Calculated properties

When unstrained SiC (3C (zinc blende), F-43m) is measured, the highest zone-centre phonon is 797.5 cm⁻¹ (292 K, FTIR reflectance). We ran PET-OMAD-S (machine-learned potential) on SiC (space group P3m1) (+3% uniaxial strain along [11-20], other dimensions held) (remark: without LO-TO splitting) and found that its highest phonon wavenumber at q = 0 (without LO–TO splitting) is 892 cm^-1.
We ran r²SCAN on Sn (space group P21/m, no. 11) and found that its minimum optical phonon frequency ω_min at the Γ point (imaginary modes negative) is 23.34 cm^-1.
Experimentally, GaP0.5As0.5 (alloy, F-43m) has a thermal conductivity of 0.14 W/(cm K) (polycrystal, 273 K, Te-, Se- or Si-doped, n = 2-4e18 cm-3). When CuAu-ordered GaP0.5As0.5 is calculated with GGA-PBEsol, the minimum optical phonon frequency ω_min at the Γ point (imaginary modes negative) is 83.89 cm^-1, the lattice thermal conductivity (κxx + κyy + κzz)/3 at 300 K is 38.01 W/m-K, the phonon thermal conductivity κph in the plane normal to c at 300 K is 39.77 W/m-K, the c-axis phonon thermal conductivity κph at T = 300 K is 34.48 W/m-K and the average κL at 300 K (isotopically pure) is 38.88 W/m-K.
In experiments on unstrained GeO2 (rutile, P42/mnm), a = 4.39, c = 2.86 Å. In experiments on unstrained GeO2 (tetragonal, P42/mnm), the density is 6.24 g/cm³. When rutile GeO2 (space group P42/mnm) (+1.6% uniaxial strain along [110]) is calculated with r²SCAN, the a-axis lattice constant is 4.454 Å, the c-axis lattice parameter is 2.863 Å, the crystallographic density Dx is 6.120 g/cm3, the average nearest-neighbor distance is 1.880 Å, the smallest first-neighbour distance of germanium is 1.875 Å and the first-shell Ge bond distance (max.) is 1.945 Å.
When Ti3MoCuNi (space group I4/mmm, no. 139) ((110) plane strained biaxially by -1%) is calculated with r2SCAN+rVV10, the average volume per atom is 14 Å^3/atom.
We ran r²SCAN on Y6C3Se2S (space group C2/m) and found that its smallest first-neighbour distance of selenium is 2.898 Å and its first-shell Se bond distance (max.) is 2.905 Å.
When Pb2CdS3 (space group Immm, no. 71) is calculated with WC, the computed direct gap Eg,dir is 1.159 eV.
We ran GGA-PBEsol on NbNiGe (space group P4/nmm, no. 129) (keeping the ZrNiGe lattice) and found that its mean density of states in a window of roughly ±0.2 eV centred on EF is 0.885 states/eV per atom, its Drude ħω_p (rms average over x, y and z) is 3.255 eV, its in-plane Drude plasma frequency is 3.267 eV, its Drude plasma energy ħω_p along the c axis is 3.230 eV, its direction-averaged ρλ is 13.08 10⁻¹⁶ Ω m² and its in-plane ρ0 × λ (⊥ c) is 12.83 10⁻¹⁶ Ω m².
We ran GGA-PBEsol on Na3SH (space group Pm-3m, no. 221) and found that its C44 is 21.43 GPa, its Hill-averaged Poisson ratio is 0.193, its longitudinal sound speed in the polycrystalline material is 5.555 km/s, its transverse wave speed cT in a polycrystalline solid is 3.427 km/s and its Debye characteristic temperature from elastic data is 439.6 K.
Experimentally, AlBiO3 (rhombohedral, R3c) has a static permittivity of 94.2 (ceramic, 298 K). We ran r2SCAN+D3(BJ) on AlBiO3 (space group C2/m, no. 12) and found that its ε(0) is 21.
Experiment gives LiNbO2 (P63/mmc) a volume of 9.66 Å³/atom (diffraction). When LiNbO2 (space group P63/mmc, no. 194) is calculated with optPBE-vdW, the average volume per atom is 10 Å^3/atom.
We ran r²SCAN on BaMgPt2Zn (space group I-4m2, no. 119) and found that its average volume per atom is 22 Å^3/atom.